## CsSnClI₂ (space group P4/mmm), at 2 GPa
PBE results
volume: 40.9 Å^3/atom

## ScAlO₃ (scandium orthoaluminate) (space group R3), -1% biaxial strain in the (0001) plane
rigid-ion Morse (force field) results
volume: 10.0 Å^3/atom
measured: unstrained ScAlO3 (Pnma): volume 9.30 Å³/atom (diffraction)

## WMoO₆ (space group P2₁/m)
MACE-MPA-0 (machine-learned potential) results
volume: 14.6 Å^3/atom

## Pt2CuAl6 (space group I4/mmm), +1.5% biaxial strain in the (001) plane
PBE results
a-axis length: 4.223 angstrom
length of lattice vector c: 17.49 angstrom
ρ: 6.558 g/cc
⟨dNN⟩: 2.557 angstrom
distance from copper to the closest atom in its first coordination shell: 2.540 angstrom
longest center-to-vertex distance in the Cu coordination polyhedron: 2.540 angstrom

## β-trisilicon tetranitride, started as P63/m
LDA results
calculated Eg^dir: 4.279 eV
measured: Si3N4 (γ, spinel, Fd-3m): band gap 5.05 eV

## Ge₃Si₃N₈ (space group Cc), -0.5% biaxial strain in the (100) plane
PBEsol results
total energy per atom referenced to zero strain: 0.757 meV atom⁻¹
half-trace of the in-plane stress tensor (compression negative): -1.973 GPa

## TiS₂ (titanium disulphide) (space group P3̄m1), -3% biaxial strain in the (0001) plane
r²SCAN+rVV10 results
volume: 18.4 Å^3/atom
measured: unstrained TiS2 (P-3m1): volume 19.14 Å³/atom (diffraction)

## LiI (lithium iodide) (space group Fm3̄m)
PBEsol results
calculated band gap: 4.30 eV
measured: band gap 6.1 eV (rock salt, mostly low-temperature values)